formula	space group	case	experiment	method	computed band gap [eV]
calcium indium fluoride (CaInF$_{6}$)	Fm$\bar{3}$m	(001)-plane biaxial strain: +1.5%	-	BEEF-vdW	0.00
rubidium chromium tin selenide (RbCrSnSe$_{4}$)	P1	ordered, space group P1, 56% unlike pairs	-	DFT-HSE06	1.14
K2SrTa2O7	I4/mmm	-3% uniaxial strain along [110], other dimensions held	K2SrTa2O7 (I4/mmm): optical gap 3.8 eV (roughly, at an unstated temperature, by diffuse reflectance, on a powder)	DFT-HSE06	3.64
Cs4Au2AsP	Amm2	-0.8% uniaxial strain along [100]	-	M06	2.07
Sr2Sn2Bi	Cmmm	-	-	mBEEF	0.00
titanium selenide (Ti$_{2}$Se$_{3}$)	R$\bar{3}$m	-	-	BEEF-vdW	0.00
InGaSSe	R3m	-	-	GW (G₀W₀@r²SCAN)	1.79
magnesium lead mercury telluride (MgPbHg$_{2}$Te$_{4}$)	I$\bar{4}$2m	-	-	B3LYP	1.10
calcium bromide	Pnma	-	-	DFT-HSE06	5.96
nickel germanate	Fd$\bar{3}$m	-1.5% axial strain in the [110] direction	-	DFT-HSE06	3.89
K$_{2}$PbF$_{2}$I$_{4}$	I4/mmm	-	-	DFT-HSE06	1.26
intermetallic HfNi$_{2}$Al$_{5}$	I4/mmm	-	-	r²SCAN+rVV10	0.00
intermetallic Ti$_{2}$Ni$_{4}$SnGa	P4/mmm	-	-	DFT-r2SCAN	0.00
Hf$_{3}$ZrN$_{2}$Te$_{2}$	P3m1	-	-	MS-B86bl	0.00
AlBr$_{2}$I	C2/m	-	-	HSE06+D3	4.05
PbNS$_{3}$	R$\bar{3}$	-	-	vdW-DF3-opt1	0.00
Pb$_{2}$Sn$_{2}$SSe$_{3}$	P4mm	-	-	BEEF-vdW	0.44
Ir$_{2}$Pd$_{2}$SbAs	P4mm	-	-	vdW-DF-cx	0.00
intermetallic Ti$_{4}$TaAl$_{5}$	P4/mmm	-	-	PBEsol+DMFT	0.00
MgCu2O3	Cmmm	-	MgCu2O3 (Pmmn): band gap 1.0 eV	HISS	0.00
Gd$_{2}$B$_{3}$C$_{2}$	Cmmm	ε = +1.5% along [001], all other strain components zero	-	DFT-HSE06	0.00
barium calcium bismuth bromide (BaCaBiBr)	R$\bar{3}$m	-	-	DFT-HSE06	2.46
barium titanium tin oxide (Ba$_{2}$TiSnO$_{6}$)	P4/mmm	+1.8% [001]/[110] shear strain	-	PBEsol0	4.92
Ga$_{2}$P$_{2}$Se$_{3}$Te$_{3}$	P2/m	-	-	DFT (LDA)	0.00